We ran SevenNet-0+D3(BJ) (machine-learned potential) on Bi2Te2Se in R-3m ((0001) in-plane biaxial strain of -1.5%) (remark: without LO-TO splitting) and found that its top zone-centre optical mode is 149 cm^-1. As measured, unstrained Bi2Te2Se (ordered tetradymite, quintuple layers Te-Bi-Se-Bi-Te, R-3m) has a highest zone-centre phonon of 154.6 cm⁻¹ (single crystal, 10 K, Raman scattering).

We ran PET-OMat-S (machine-learned potential) on Bi2RuAlO6 in P4/mmm (remark: without LO-TO splitting) and found that its top zone-centre optical mode is 667 cm^-1.

We ran DFT-PBE on half-Heusler TiPtSn in F-43m (remark: without LO-TO splitting) and found that its top zone-centre optical mode is 206 cm^-1.

We ran MACE-MPA-0 (machine-learned potential) on LiAgTa2O6 in R3 (remark: without LO-TO splitting) and found that its top zone-centre optical mode is 889 cm^-1.

When BaCaTi2O6 in P4mm is calculated with DFT-PBEsol (remark: without LO-TO splitting), the top zone-centre optical mode is 804 cm^-1.

We ran SevenNet-l3i5 (machine-learned potential) on SrAl2ZrO6 in P4/mmm (remark: without LO-TO splitting) and found that its top zone-centre optical mode is 874 cm^-1.

When Pb2SeTe in P4mm (+1% uniaxial strain along [001], other dimensions held) is calculated with MACE-MPA-0 (machine-learned potential) (remark: without LO-TO splitting), the top zone-centre optical mode is 101 cm^-1.

We ran rigid-ion Morse (force field) on Sr2SnO4 in I4/mmm (on the lattice of Sr2TiO4) (remark: without LO-TO splitting) and found that its top zone-centre optical mode is 917 cm^-1.